DFT results

wurtzite ZnS (P63mc), temperature: 900, doping: 20 by a constant relaxation time in r2SCAN -> Seebeck coefficient at 900 K and an electron concentration of 10²⁰ cm⁻³ in the constant relaxation time approximation -88 μV K⁻¹, Seebeck coefficient at 900 K and a hole concentration of 10²⁰ cm⁻³ in the constant relaxation time approximation 340 μV K⁻¹
Ba2Mg3Zn (R-3m) by r2SCAN+rVV10 -> D_calc 3.67 g cm⁻³, cohesive energy per atom 2.00 eV per atom, N(EF) 1.207 per eV per atom
zinc-blende SiC by r²SCAN -> volume per atom 10.3 Å^3/atom; vs expt.: volume = 10.35 Å³/atom (diffraction)
tetragonal ZrNi2Si2 (I4/mmm) by GGA-PBEsol -> minimum eigenvalue of the electron-phonon resistivity tensor ρe-ph at 300 K 8.51 micro-ohm cm, resistivity anisotropy ρ_max/ρ_min 1.79, electron-phonon resistivity at 77 K in the Ziman approximation 1.55 micro-ohm cm, phonon-limited TCR at 300 K 0.38 % per K, τ_Drude(300 K) 14.7 fs, PBEsol plasma energy 5.26 eV
tetragonal NaCuTe (P4/nmm), temperature: 600, doping: 20 by r²SCAN -> thermoelectric power factor (PF) along the most favorable axis divided by that of an untextured polycrystal, for holes 1.49
trigonal Ti3O (P-31m) by r²SCAN -> D_calc 4.87 g cm⁻³, energy relative to competing phases 5 meV/atom, N(EF) 0.66 per eV per atom
rhombohedral Na2TaVO6 (R3) by r²SCAN -> ion-clamped dielectric constant (r²SCAN) 5.25
tetragonal K2Hg5Se6 (P-4m2) by r²SCAN -> D_calc 6.10 g cm⁻³, energy relative to competing phases 118 meV/atom, cohesive energy per atom 1.93 eV per atom, N(EF) 0.01 per eV per atom
anti-Ruddlesden–Popper Ba4As2O (I4/mmm) by r2SCAN+rVV10 -> magnetization M 0.00 μB per atom
layered LiTiO2 (R-3m), wavelength: 633, thickness: 10 by GGA-PBEsol -> mean absorption cross section per unit volume of a small sphere in water at wavelengths from 400 to 700 nm 23.3 μm² per μm³, mean absorption cross section per unit volume of a small sphere in water at wavelengths from 700 to 1350 nm 12.5 μm² per μm³, imaginary part of the interband dielectric function averaged over 800–2500 nm 0.4
alpha-NaFeO2-type SrHfN2 (R-3m) by r²SCAN -> ion-clamped dielectric constant 8.57, minimum optical phonon frequency at q = 0 85 cm^-1, frequency of the highest optical mode at the Γ point (LO–TO splitting included) 615 cm^-1, mean infrared-active phonon frequency 113 cm^-1
orthorhombic CdAsP (I212121) by r²SCAN -> enthalpy of formation -0.15 eV per atom
tetragonal RbZnP (P4/nmm) by r2SCAN+rVV10 -> volume per atom 23.6 Å^3/atom
trigonal Sr2OF2 (P-3m1) by HSE -> calculated minimum direct band gap 5.88 eV
half-Heusler ScPtSb by HSE -> enthalpy of formation -1.38 eV per atom
InCl (Fm-3m) by r2SCAN+rVV10 -> enthalpy of formation -0.91 eV per atom; vs expt.: InCl (α): formation enthalpy = -186.19 kJ/mol (298 K)
rhombohedral Bi2TeI (R-3m) by optB86b-vdW -> enthalpy of formation -0.24 eV per atom
hexagonal Zr6PdSb2 (P-62m) by r²SCAN -> calculated electronic band gap 0.00 eV
tetragonal KMgP (P4/nmm) by r²SCAN -> εs 10.2
cubic LiMgIrSn (F-43m) by r²SCAN -> D_calc 8.78 g cm⁻³, energy relative to competing phases -47 meV/atom, cohesive energy per atom 3.91 eV per atom, N(EF) 0.40 per eV per atom
cubic NaRaF3 (Pm-3m) by r2SCAN+rVV10 (remark: without LO-TO splitting) -> highest-frequency Γ mode without LO–TO splitting 469 cm^-1
hexagonal CaCd2 (P63/mmc) by r²SCAN -> enthalpy of formation -0.38 eV per atom
TlNdTe2 (R-3m) by HSE (remark: 4f levels left out) -> calculated minimum direct band gap 1.82 eV
hexagonal KTa3O5F6 (P-6) by HSE -> calculated electronic band gap 5.55 eV
trigonal NaLaCu2P2 (P-3m1) by r²SCAN -> D_calc 5.09 g cm⁻³, energy relative to competing phases -12 meV/atom, cohesive energy per atom 4.09 eV per atom, N(EF) 0.11 per eV per atom
hexagonal IrPt2B3 (P63/mmc) by r²SCAN -> calculated electronic band gap 0.00 eV
YRhP (P63/mmc) by GGA-PBEsol -> mean linear thermal expansion coefficient at 300 K (full QHA, PBEsol) 8.4 ×10⁻⁶ K⁻¹, proportion of the expansion from γ > 0 modes offset by γ < 0 modes at 300 K in PBEsol 10 %
monoclinic Cu2Ga2Te3Se (C2) by r²SCAN -> magnetization M 0.00 μB per atom
cubic PaZrTc2 (Fm-3m) by PBEsol, quasi-harmonic to first order -> orientationally averaged linear TEC α at T = 300 K (GGA-PBEsol) 6.4 ×10⁻⁶ K⁻¹, DFT-PBEsol average linear TEC in the range 300–1000 K 6.5 ×10⁻⁶ K⁻¹, thermodynamic Gruneisen parameter γth from PBEsol at T = 300 K 1.52
SnSb2Br2 (R-3m), start: r²SCAN by GW (G₀W₀@r2SCAN) -> calculated electronic band gap 1.04 eV
SrCoO3 (I4/mmm) by r²SCAN -> magnetization M 0.60 μB per atom; vs expt.: SrCoO3 (cubic perovskite, Pm-3m): saturation moment per atom = 0.5 μB
RaAgAu (P-6m2) by r²SCAN -> volume per atom 30.7 Å^3/atom